We ran r2SCAN meta-GGA on CeCoSi [P4/nmm, No. 129] and found that its crystallographic density D_x is 6.77 g/cc, its decomposition energy (negative if stable) is -24 meV atom⁻¹, its cohesive energy of the solid is 5.10 eV atom⁻¹ and its total DOS at the Fermi energy is 0.89 per eV per atom.
We ran r2SCAN meta-GGA on MgRuO4 [P2/c, No. 13] and found that its magnetic moment is 0.00 μ_B/atom.
When NdMnO3 (neodymium manganite) [Pnma, No. 62] is calculated with r2SCAN meta-GGA, the E_f is -2.96 eV atom⁻¹.
We ran r2SCAN meta-GGA on B20-type rhodium monogermanide (face: (1 0 0), rich: Ge) and found that its (100) surface energy γ for the lowest-energy termination at the germanium-rich limit is 1.15 J m⁻² and its (100) work function (most stable termination, Ge-rich limit) is 4.64 eV.
When the (010) surface of Cu2CdSiS4 [Pmn21] is calculated with r2SCAN+rVV10, the electron affinity χ from a semilocal functional is 3.79 eV and the ionization potential (semilocal DFT) is 5.24 eV.
When Ca8Y [I4/mmm] is calculated with DFT (PBEsol), the magnetic moment is 0.00 μ_B/atom.
When FeVMoO7 [P-1, No. 2] is calculated with r2SCAN+U, the maximum local magnetic moment is 4.01 μB, the saturation magnetic polarisation J_s is 0.00 T and the energetic preference for ferromagnetism over the lowest-lying alternative ordering is -5 meV per magnetic atom. In experiments on it, the ordered moment is 4 μB (for Fe, at 4 K, by neutron diffraction).
We ran r2SCAN+U on Ca8La8Co7PdNb8O48 [P1] and found that its calculated electronic band gap is 1.15 eV.
We ran r2SCAN meta-GGA on Th2SnN2 [I4/mmm, No. 139] and found that its calculated electronic band gap is 0.00 eV.
We ran r2SCAN meta-GGA on the (114) surface plane of CdZn7Sn8As16 [I-4, No. 82] and found that its surface energy per unit area is 0.69 J m⁻².
We ran r2SCAN+rVV10 on ZrMo2O8 [P-3m1] and found that its average volume per atom is 15.3 Å^3/atom. When ZrMo2O8 (C2/c) is measured, the volume is 13.00 Å³/atom (diffraction).
When Ba3Hf2O7 [I4/mmm] is calculated with HSE06 with spin-orbit coupling where it matters, over all directions, the electron band mass is 0.67 m0.
When cubic disilver oxide is calculated with r2SCAN meta-GGA, the average volume per atom is 17.9 Å^3/atom. Measurements on it find a volume of 17.50 Å³/atom (diffraction).
We ran HSE06 hybrid DFT on Sr2BeO3 [Cmce, No. 64] and found that its calculated electronic band gap is 5.51 eV.
When the V_{Nb}^× defect in R-diniobium pentoxide (in the niobium-rich limit) is calculated with r2SCAN meta-GGA, the ΔE_f is 13.30 eV.
When spinel ZnSc2S4 is calculated with r2SCAN meta-GGA, the magnetic moment is 0.00 μ_B/atom.
We ran r2SCAN meta-GGA on Pd3P [Pnma, No. 62] and found that its modulus of elasticity in shear is 36 GPa and its E is 101 GPa.
When TlBC4N4 [I41/a] is calculated with r2SCAN+rVV10, the crystallographic density D_x is 3.14 g/cc, the decomposition energy (negative if stable) is 510 meV atom⁻¹ and the cohesive energy of the solid is 5.65 eV atom⁻¹. In the lab, it shows a density of 2.895 g/cm³ (tetragonal, calculated from X-ray cell).
When the (111) surface plane of WMoNiP3 [C2/m, No. 12] (NSP calculation) is calculated with r2SCAN meta-GGA, the E_vac − E_F is 5.13 eV.
When Nb as a dilute alloying solute in ScHf5N4 [C2/m, No. 12] is calculated with r2SCAN meta-GGA, the solution energy of Nb relative to its pure element is 0.48 eV, the solution energy of Nb at the solubility limit is 0.48 eV and the ΔV per Nb atom is -2.8 Å^3.
We ran r2SCAN meta-GGA on CaPd4Si2 [P4_2/mnm, No. 136] and found that its crystallographic density D_x is 7.58 g/cc, its decomposition energy (negative if stable) is 21 meV atom⁻¹, its cohesive energy of the solid is 4.74 eV atom⁻¹ and its total DOS at the Fermi energy is 0.51 per eV per atom.
We ran r2SCAN meta-GGA on the (301) surface plane of Ta8Sn [I4/mmm, No. 139] and found that its surface energy per unit area is 2.35 J m⁻².
We ran r2SCAN+rVV10 on ScPtZn [Cmcm, No. 63] and found that its average volume per atom is 16.9 Å^3/atom.
When the (110) surface plane of rock salt indium monophosphide [Fm-3m, No. 225] is calculated with r2SCAN meta-GGA, the surface energy per unit area is 0.62 J m⁻². When InP (F-43m) is measured, the surface energy is 0.86 J/m² ((110) face, fracture surface energy).
We ran r2SCAN meta-GGA on Ba2BiSbO6 [R-3, No. 148] (remark: without LO-TO splitting) and found that its highest optical phonon frequency at Γ is 685 cm^-1.
We ran r2SCAN meta-GGA on Fe5Sn [P-3m1, No. 164] and found that its elongation of the equilibrium morphology is 1, its ECS flatness is 1.07, its Wulff area ratio A_{hkl}/A_total for the dominant form is 26 %, its average surface energy of the equilibrium crystal shape is 1.815 J m⁻², its formation energy at a particle size of 5 nm is 0.233 eV atom⁻¹ and its degree of sphericity of the equilibrium crystal habit is 0.97.
When BiScS3 [Pnma, No. 62] is calculated with HSE06 hybrid DFT, the calculated electronic band gap is 2.16 eV.
When Ru2Si [Pnma, No. 62] is calculated with r2SCAN meta-GGA, the formation energy of the most stable exchange antisite pair is 1.59 eV.
When Y2NiIn2Sn4 [Cmmm, No. 65] is calculated with r2SCAN+rVV10, the modulus of elasticity in shear is 43 GPa and the E is 107 GPa.
When CrGeO2 [R-3m] is calculated with r2SCAN meta-GGA, the maximum local magnetic moment is 2.37 μB, the saturation magnetic polarisation J_s is 0.00 T, the Fermi-level spin polarization magnitude is 0.00 % and the energetic preference for ferromagnetism over the lowest-lying alternative ordering is -43 meV per magnetic atom.
When a neutral Gd vacancy in Gd3CuO6 [P-1] is calculated with r2SCAN meta-GGA, the ΔM_tot per vacancy is 6 μB.
We ran r2SCAN meta-GGA on P as a dilute alloying solute in Zr2GaC MAX phase and found that its solution energy of P on the C site is -1.52 eV, its enthalpy of solution of P substituting for C at the solubility limit is 1.00 eV and its P_C defect relaxation volume ΔV_rel is 10.8 Å^3.